DFT results

## TaVSi4 in Cm
rMS-RPBEl results
remark: doubtful: it includes the strain energy of another functional's geometry
formation energy from the elements: -0.04 eV per atom

## Ge5SSeTe3 in Cm, +2% biaxial strain in the (001) plane, other dimensions held
HISS+SOC results
computed E_g (direct): 1.327 eV
total energy per atom referenced to zero strain: 4.881 meV/atom
mean in-plane normal stress in the tension-positive convention: 1.454 GPa

## stannite Cu2HgGeS4 in I-42m, -2.25% axial strain in the [110] direction
PBE0 results
computed E_g (direct): 1.918 eV
total energy per atom referenced to zero strain: 2.908 meV/atom
tension-positive uniaxial stress: -2.040 GPa
lab value: unstrained Cu2HgGeS4 (high-temperature orthorhombic, Pmn21): band gap 1.6 eV

## ScZr3O in Pm-3m
PBEsol results
formation energy from the elements: -1.16 eV per atom

## LaBiO2Se in P21/m
r2SCAN results
mean atomic volume: 21.2 A^3/atom

## MgSO4 in Cmcm
LDA results
remark: without LO-TO splitting
highest-frequency Γ mode without LO–TO splitting: 1244 cm⁻¹
lab value: MgSO4 (Pnma): highest zone-centre phonon 1256 cm⁻¹ (powder, Raman spectroscopy)

## irarsite (IrAsS) in P2_13
r2SCAN results
softest optical mode frequency at q = 0 (negative if unstable): 129.5 cm⁻¹
κ_l,avg (300 K): 35.01 W m-1 K-1
average κ_L at room temperature (isotopically pure): 35.40 W m-1 K-1

## CaZrHf2O7 in C2
HSE06 results
remark: doubtful: it includes the strain energy of another functional's geometry
formation energy from the elements: -3.44 eV per atom

## ordered ZrAgAl0.5Ga0.5 in P-6m2
r2SCAN results
theoretical density: 7.434 g/cc
average distance from each atom to its closest neighbor: 2.745 angstrom
avg. distance from Al to its 3 NNs: 2.599 angstrom
avg. distance from Ga to its 3 NNs: 2.599 angstrom

## VTl2F4 in I4/mmm, +2.4% biaxial strain in the (001) plane, other dimensions held
HISS results
computed band gap: 2.25 eV

## HfZr4Zn in P4/mmm
r2SCAN results
ab-plane electron-phonon resistivity at room temperature: 61.72 μΩ-cm
c-axis resistivity due to electron-phonon scattering at room temperature: 152.2 μΩ-cm
electron-phonon coupling constant λ: 1.400
mean free path of electrons at room temperature: 1.573 nm

## CaWO4 in I4_1/a, +3% axial strain in the [001] direction
r2SCAN results
remark: without LO-TO splitting
highest-frequency Γ mode without LO–TO splitting: 924 cm⁻¹
lab value: unstrained CaWO4 (I41/a): highest zone-centre phonon 910 cm⁻¹ (spontaneous Raman)